Computed values

We ran VASP (PBE) on Au on Pd(100), at 580 K and 100 ML/s and found that its terrace diffusion barrier E$_d$ is 0.601 eV, its step-down diffusion barrier is 0.497 eV, its log10 of the island density in cm⁻² is 12.50, its bare seed fraction at 1 ML is 2.01 % and its fraction exchanged into the seed is 22.0 %.
We ran r2SCAN+rVV10 on BaCaSi(101) (#62) and found that its VBM depth below vacuum is 2.4 eV.
When VFeAs2 (Pmn21) is calculated with DFT (r2SCAN), the ΔE vs. competing phases is 26 meV per atom and the DOS at E$_F$ is 0.25 per eV per atom.
We ran DFT (r2SCAN) on Sr3GeO5 (P63mc) and found that its calculated density is 4.61 g/cm³, its ΔE vs. competing phases is 16 meV per atom and its cohesive energy (E$_{coh}$) is 5.39 eV atom⁻¹.
When Ba$_2$AlGe (#59) is calculated with r2SCAN+rVV10, the volume is 35 Å3/atom.
We ran DFT (r2SCAN) on Ni$_3$GeSi$_5$ (#44) and found that its calculated density is 5.35 g/cm³, its ΔE vs. competing phases is 46 meV per atom, its cohesive energy (E$_{coh}$) is 4.87 eV atom⁻¹ and its DOS at E$_F$ is 0.26 per eV per atom.
When Cs$_3$ScV$_2$O$_8$ (#164) is calculated with DFT (r2SCAN), the calculated density is 4.43 g/cm³, the ΔE vs. competing phases is -5 meV per atom and the cohesive energy (E$_{coh}$) is 5.48 eV atom⁻¹.
When AcIr$_2$Al$_3$ (#191) is calculated with DFT-PBE, the enthalpy of formation is -0.7 eV atom⁻¹.
We ran HSE06, with the vacuum from r2SCAN+rVV10 on the (01-12) surface of delafossite AgInO2 (R-3m) and found that its ionisation potential at the HSE06 level is 6.20 eV and its electron affinity (EA) from the HSE06 hybrid functional is 4.64 eV.
When ReRh$_2$Ir (#63) is calculated with DFT (r2SCAN), the volume is 14 Å3/atom.
We ran DFT (r2SCAN) on CaCuSb (#129) and found that its calculated density is 5.45 g/cm³, its ΔE vs. competing phases is 56 meV per atom, its cohesive energy (E$_{coh}$) is 3.58 eV atom⁻¹ and its DOS at E$_F$ is 0.09 per eV per atom.
When YBi$_2$MnO$_8$(001) (#12) is calculated with HSE06, with the vacuum from r2SCAN, the ionisation potential at the HSE06 level is 8.04 eV and the electron affinity (EA) from the HSE06 hybrid functional is 6.60 eV.
We ran DFT (r2SCAN) on ScAu(110) (#221) and found that its work function Φ is 3.7 eV.
We ran hybrid DFT (HSE06) on ScBeAlC$_2$ (#156) and found that its HSE06 bulk modulus is 188 GPa, its modulus of rigidity from HSE06 is 162 GPa and its HSE06 Young's modulus is 377 GPa.
When TlCu5Se3 (P21/m) (element: Cu, temperature: 600, vacancies: 0) is calculated with PET-OMAD corrected by PBEsol, by classical dynamics, the log₁₀ of the MD-simulated 600 K Cu self-diffusivity D* (defect-free lattice, DFT-corrected machine-learning potential, may be an upper limit) is -6.63 cm²/s, the log10 partial ionic conductivity of copper at 600 K with no defects introduced (DFT-corrected force-field MD, value or upper bound) is -1.48 S/cm and the Arrhenius barrier E$_{act}$ for Cu diffusion in the ideal crystal, by MD with a DFT-corrected force field is 0.57 eV.
We ran DFT (r2SCAN) on Sr$_2$AgO$_2$Cl (#166) and found that its energy of the self-trapped hole level above the valence band maximum is 1.03 eV and its E$_{ST}$ (hole) is 0.42 eV.
When silver on a film of 3 BeTe atomic layers on (110)-oriented GaP is calculated with our DFT code (PBE), the electron barrier height is 1.66 eV, the log₁₀ D(E$_{midgap}$) is 13.02 per eV and cm², the ideal work of adhesion is 0.741 J m⁻² and the Schottky barrier pinning factor (S) is 0.33.
When CsLiO (P4/nmm) is calculated with DD-r2SCANH with spin-orbit coupling, the E$_g$^dir − E$_g$ (DD-r2SCANH) is 0.12 eV.
Experiment gives GaAlO3 (alloy, R-3c) a band gap of 6.45 eV (film, XPS energy-loss onset). We ran G0W0 from r2SCAN on beta-GaAlO$_3$ (start: r²SCAN) and found that its lowest direct E$_g$^QP (G0W0 from r2SCAN) is 6.30 eV and its offset of the smallest direct gap above the band gap in G0W0 starting from r2SCAN is 0.13 eV.
When 425 °C-annealed MoS$_2$ with a WS$_2$ content of 50% and niobium doping of 10^20.63 cm⁻³ (growth conditions: 900 °C, anion share 0.85, 10^−3.5 bar hydrogen) is calculated with HSE06 with PBEsol spin-orbit shift (remark: hydrogen from H2 or its compound with the anion, whichever gives it the lower chemical potential), the acceptor transition level relative to the VBM is 0.172 eV.
We ran RPBE on LiBa$_2$P(0001) (#194) (remark: on (0001), nearest to Li and P) and found that its DFT-RPBE N$_2$ dissociation barrier starting from the gas-phase molecule is 1.15 eV, its dissociation barrier of adsorbed N$_2$ (RPBE) is 1.85 eV, its RPBE energy of the N$_2$ dissociation transition state relative to the gas-phase molecule and clean surface is 1.15 eV and its E$_{ads}$(dissociated N$_2$, adjacent fragments, RPBE) is -0.71 eV.
We ran RPBE on the (111) surface of PrRh2B2 (Fddd) and found that its RPBE-calculated nitrogen adsorption energy ΔE_N* is -1.32 eV.
When vacancy (CN = 4 site) neighboring Sc (HfO$_2$ host, Δμ(O) = −2.6 eV) is calculated with VASP (HSE06 single points, Freysoldt), the relaxation energy for the first trapped electron is 1.26 eV and the optical trap depth of the first electron is 3.36 eV.
We ran r2SCAN+rVV10 on Au$_2$ZrBr$_6$ (#12) and found that its magnetization M is 0.0 μB per atom.
We ran Quantum ESPRESSO (PBE, equivalent core) on Cl–Si(O)–NH–Si–CH3 dimers at +1% strain and found that its O 1s core-level shift is -1.04 eV, its left-atom Si 2p core level shift is 1.99 eV and its Si 2p core-level shift of the right atom is 0.87 eV.
When the (110) surface of TiOBr2 (C2/m) is calculated with r2SCAN+rVV10, the surface energy per unit area is 0.3 J m⁻².
We ran HSE06+D3 on PbHfSnO$_6$ (#102) and found that its enthalpy of formation is -2.1 eV atom⁻¹.
When Cd$_2$ZnCl$_6$ (#162) is calculated with hybrid DFT (HSE06), the calculated direct band gap is 3.62 eV.
We ran RPBE with the computational hydrogen electrode on Rh3Pd/Ru(0001) at −0.8% strain and found that its overpotential for the oxygen reduction reaction is 1.24 V.
We ran DFT (r2SCAN) on MgO: MgO with 2 B and 1 H added, and 3 Mg removed, in charge state −2, structure 7f6306 and found that its energy relative to the starting structure is -3.92 eV.
We ran DFT-PBEsol on zinc-blende SiC(111) with CN bound to its Si face (strain −2.3%) and found that its reaction energy for surface grafting is 0.397 eV per site.
When Pd3Ir/Ir(111) is calculated with our DFT code (PBE), the normalized first moment of the d-projected DOS is -2.41 eV.